Simulation summary

When Pt2Si3 (P-3m1) is calculated with DFT (PBEsol), the volume is 16 Å³/atom.
When antifluorite Li2Se is calculated with DFT (PBE), the bulk modulus is 34 GPa.
When MoAg (Pmma) (in the MoIr lattice) is calculated with DFT (r2SCAN), the computed band gap is 0.0 eV.
We ran DFT (PBE) on Mo2GeSi (Fm-3m) and found that its density of states within about 0.2 eV of the Fermi level is 1.138 states/eV per atom and its mean Fermi velocity is 4.420 10⁵ m/s.
When InGaAlP3 (P3m1) ([0001] axis strained uniaxially by +2.4%) is calculated with GFN1-xTB (tight binding), the volume is 24 Å³/atom.
When rock-salt LiBr (Fm-3m) is calculated with hybrid DFT (HSE06), the computed smallest direct gap is 6.254 eV. In experiments on LiBr (Fm-3m), the band gap is 7.6 eV (rock salt, mostly low-temperature values).
We ran DFT (PBE) on 3C-SiC (F-43m) (at 10 GPa) and found that its mean electron effective mass is 0.29 m_e. In experiments on SiC (3C, F-43m) at ambient pressure, the electron mass is 0.32 m_e (conductivity).
When NiCuAl (P3m1) is calculated with PET-OMat-S (machine-learned potential), the volume is 12 Å³/atom.
We ran DFT (PBEsol) on Ba2Mg4Sb3As (Cm) and found that its volume is 30 Å³/atom.
When V (Im-3m) is calculated with DFT (PBEsol), the bulk modulus is 198 GPa. In the lab, it shows a bulk modulus of 163 GPa (polycrystal, ultrasonic pulse-echo).
We ran DFT (PBEsol) on 2H-ZnS (+0.8% (0001) biaxial strain) and found that its lowest optical phonon at the zone centre (negative if imaginary) is 69.17 cm⁻¹, its mean lattice thermal conductivity at 300 K is 39.68 W/(m K), its lattice thermal conductivity across the c axis at 300 K is 39.71 W/(m K), its lattice thermal conductivity along the c axis at 300 K is 39.61 W/(m K) and its mean lattice thermal conductivity at 300 K with a single isotope of each element is 44.83 W/(m K). Experiment gives unstrained ZnS (phase not stated) a thermal conductivity of 26.5 W/(m K) (273 K). Experiment gives unstrained ZnS (wurtzite, P63mc) a thermal conductivity of 27 W/(m K) (in the basal plane). Experiment gives unstrained ZnS (zincblende, F-43m) a thermal conductivity of 26.5 W/(m K) (273 K).
We ran DFT (PBE) on osbornite (TiN) (under 7.5 GPa) and found that its density of states within about 0.2 eV of the Fermi level is 0.413 states/eV per atom and its mean Fermi velocity is 7.165 10⁵ m/s.
We ran DFT (PBE) on perovskite KZnF3 (Pm-3m) and found that its formation energy is -2.6 eV/atom.
We ran AM05 on In (I4/mmm) (+3% uniaxial strain along [100], other dimensions held) (remark: doubtful) and found that its energy relative to the unstrained cell is 2.143 meV/atom.
When Hf3SiN4 (Pm-3m) is calculated with DFT (LDA), the computed band gap is 0.0 eV.
When Ni3Si (Pm-3m) (at 6 GPa) is calculated with PET-MAD-S 1.6 (machine-learned potential), the volume is 10 Å³/atom.
When tetragonal CsO2 (I4/mmm) is calculated with DFT (LDA), the volume is 20 Å³/atom. In experiments on CsO2 (I4/mmm), the volume is 24.55 Å³/atom (diffraction).
When α-Sn (Fd-3m) is calculated with DFT (PBEsol), the Poisson's ratio (Hill average) is 0.277, the Vickers hardness (empirical estimate) is 3.339 GPa, the longitudinal speed of sound in a polycrystal is 3.560 km/s, the transverse speed of sound in a polycrystal is 1.976 km/s and the elastic Debye temperature is 200.7 K. In the lab, it shows a Debye temperature of 210 K (gray). In the lab, Sn (I41/amd) shows a Poisson's ratio of 0.33 (293 K, annealed), a Vickers hardness of 0.0696 GPa (polycrystal, load 0.49 N, Vickers microhardness) and a longitudinal speed of sound of 3320 m/s (298 K, rolled). In the lab, Sn (β-Sn (white), I41/amd) shows a transverse speed of sound of 1650 m/s (293 K).
When LuNi2Ga2 (I4/mmm) (in the LuNi2Si2 lattice) is calculated with DFT (r2SCAN), the density of states within about 0.2 eV of the Fermi level is 0.677 states/eV per atom.
We ran DFT (LDA) on hexagonal CdTe and found that its elastic constant C33 is 78.48 GPa, its elastic constant C44 is 12.26 GPa, its Poisson's ratio (Hill average) is 0.357, its longitudinal speed of sound in a polycrystal is 3.313 km/s, its transverse speed of sound in a polycrystal is 1.563 km/s and its elastic Debye temperature is 163.0 K. As measured, CdTe (F-43m) has a Poisson's ratio of 0.4, a longitudinal speed of sound of 3.08 km/s and a Debye temperature of 161 K (calorimetric, low-temperature heat capacity). As measured, CdTe (zincblende, F-43m) has a transverse speed of sound of 1.7 km/s (300 K).
We ran SCC-DFTB (tight binding) on hcp Ag (P63/mmc) and found that its lowest optical phonon at the zone centre (negative if imaginary) is 39.51 cm⁻¹.
When B4PN3 (P-43m) is calculated with PET-OMat-S (machine-learned potential), the formation energy is -0.6 eV/atom.
We ran DFT (PBEsol) on Na2Te (Fm-3m) (at 6 GPa) and found that its bulk modulus is 44 GPa.
When body-centered cubic Mo (under 10 GPa) is calculated with DFT (PBE), the volume is 15 Å³/atom. Measurements on Mo (Im-3m) at ambient pressure find a volume of 15.59 Å³/atom (diffraction).